Computed values

Crystal  Symmetry  Case  Theory  Remark  Result  expt.
PtCo$_{2}$Si$_{6}$  Immm, No. 71  -  DFT (PBEsol)  doubtful: it includes the strain energy of another functional's geometry  enthalpy of formation -0.6 eV per atom  -
B11 ZrAg  -  -  DFT-LDA  without LO-TO splitting  ω$_{max}$(Γ) 218 cm^-1  -
NiW  P4/mmm, No. 123  -  rSCAN  -  V/N 13 Å3/atom  -
In3P2As  P63mc  -  MACE-MPA-0+D3(BJ) (machine-learned potential)  -  enthalpy of formation -0.2 eV per atom  -
AgSbSe$_{2}$  R$\bar{3}$m, No. 166  -  DFT (PBE)  doubtful: it includes the strain energy of another functional's geometry  enthalpy of formation -0.2 eV per atom  AgSbSe2 (Fm-3m): formation enthalpy = -91 kJ/mol (298 K, EMF)
Mg$_{2}$PtPd  Fm$\bar{3}$m, No. 225  -  r2SCAN meta-GGA  -  mean density of states in a window of roughly ±0.2 eV centred on E$_{F}$ 0.353 states/eV per atom; average Fermi velocity 8.132 10⁵ m/s  -
A15 Mo$_{3}$Al  -  under biaxial strain of -2.4% in the (001) plane  r2SCAN meta-GGA  -  calculated band gap E$_{g}$ 0.0 eV  unstrained Mo3Al (Pm-3n): band gap = 0 eV (a metal, no gap)
SrMnSbF  P4/nmm, No. 129  uniaxial strain ε = -1.5% along [001]  DFT (PBEsol)  -  V/N 21 Å3/atom  -
SnSi$_{2}$Ge$_{3}$  Imm2, No. 44  -  DFT (PBEsol)  without LO-TO splitting  ω$_{max}$(Γ) 400 cm^-1  -
CsCl-type LuAu  -  under biaxial strain of +1% in the (001) plane  SevenNet-0 (machine-learned potential)  -  E$_{strain}$ 0.985 meV per atom; avg. in-plane stress (+ = tension) 0.725 GPa  -
α-SmB3O6  -  -  DFT (PBEsol)  -  magnetic moment per atom 0.5 μB/atom  -
CrMoN$_{2}$  Pmm2, No. 25  -  PET-OMat-S (machine-learned potential)  without LO-TO splitting  ω$_{max}$(Γ) 612 cm^-1  -
ZrTaW$_{4}$N$_{6}$  P3m1, No. 156  under biaxial strain of +0.5% in the (0001) plane  DFT (PBEsol)  -  V/N 10 Å3/atom  -
HfTa$_{2}$ZrSi$_{4}$  Pmm2, No. 25  under biaxial strain of +1% in the (001) plane  SevenNet-l3i5 (machine-learned potential)  doubtful: it relaxed to a cell whose proportions differ from the given one's by over 8%  V/N 18 Å3/atom  -
NiPtF6  R-3  -0.75% biaxial strain in the (0001) plane  DFT-LDA  -  out-of-plane strain ε$_{⊥}$ for the (0001) orientation 0.731 %  -
Bi$_{2}$SbS$_{3}$  P$\bar{3}$m1, No. 164  at 0.5 GPa  PBE+D3(BJ)  doubtful  density of states at the Fermi energy 0.515 states/eV per atom  -
InGa$_{2}$AlSe$_{6}$  R3, No. 146  uniaxial strain ε = -1% along [0001]  DFT (PBEsol)  -  unit cell dimension a 6.590 Å; lattice constant c 17.51 Å; ρ 5.713 g/cc; average nearest-neighbor distance 2.547 Å; minimum first-shell distance around Ga 2.541 Å; longest Ga–X distance (X = first-shell neighbor) 2.670 Å  -
YCd4SbO4  P4/mmm  -  DFT-LDA  -  V/N 17 Å3/atom  -
WMo4  I4/m  +1.5% biaxial strain in the (100) plane  PET-OMat-S (machine-learned potential)  -  E$_{strain}$ 9.476 meV per atom; avg. in-plane stress (+ = tension) 6.250 GPa  -
Ca3Ag3AsP2  P-6  -  DFT (PBEsol)  -  enthalpy of formation -0.8 eV per atom  -
LiAgTaNbO$_{6}$  R3, No. 146  -  PW91  -  calculated smallest valence-to-conduction band gap at the same k-point 2.143 eV  -
CoNiIn$_{2}$  P4/mmm, No. 123  (001) plane strained biaxially by -2.4%, remaining dimensions unchanged  MACE-MPA-0 (machine-learned potential)  -  softest optical mode frequency at q = 0 (negative if unstable) 115.1 cm^-1  -
gamma-CuBr  -  under biaxial strain of +2% in the (111) plane  DFT (PBEsol)  -  softest optical mode frequency at q = 0 (negative if unstable) 136.8 cm^-1  -
CuAu-I ordered InGaAs$_{2}$  -  -  DFT (PBEsol)  -  V/N 25 Å3/atom  -
LiCaPb$_{2}$  F$\bar{4}$3m, No. 216  lattice fixed to that of LiCaIn$_{2}$  PW91  -  mean density of states in a window of roughly ±0.2 eV centred on E$_{F}$ 0.403 states/eV per atom; average Fermi velocity 6.085 10⁵ m/s  -
MgZnO2  Pmn21  +2% biaxial strain in the (001) plane  DFT (PBEsol)  -  average electron effective mass 0.26 m_0  -
ZnCl$_{2}$  R$\bar{3}$m, No. 166  at 1.5 GPa  PBE+D3(BJ)  -  calculated band gap E$_{g}$ 4.2 eV  -
Hf$_{2}$TiC$_{2}$N  I4mm, No. 107  -  DFT (PBE)  -  calculated band gap E$_{g}$ 0.0 eV  -
NiPt  R$\bar{3}$m, No. 166  -  DFT (PBE)  -  mean density of states in a window of roughly ±0.2 eV centred on E$_{F}$ 1.518 states/eV per atom; average Fermi velocity 3.022 10⁵ m/s; near-E$_{F}$ spin polarization -60.08 %; largest local magnetic moment (spin contribution) 0.791 μ_B; unscreened plasma energy averaged over polarisation directions 6.562 eV; ab-plane unscreened plasma frequency 7.010 eV  Ni0.5Pt0.5 (alloy, Fm-3m): ordered moment = 0.28 μB (for Ni, magnetic diffuse neutron scattering)
WMo  I4$_{1}$/amd, No. 141  -  DFT (PBEsol)  -  ρ 14.98 g/cc; average nearest-neighbor distance 2.721 Å; unit cell dimension a 6.284 Å; lattice constant c 6.286 Å  -
Zr$_{2}$Cd  I4/mmm, No. 139  -  DFT (PBE)  doubtful: it includes the strain energy of another functional's geometry  enthalpy of formation -0.2 eV per atom  -
Pt$_{4}$Zn$_{3}$Ge$_{3}$  P2/m, No. 10  -  DFT (PBE)  -  calculated band gap E$_{g}$ 0.0 eV  -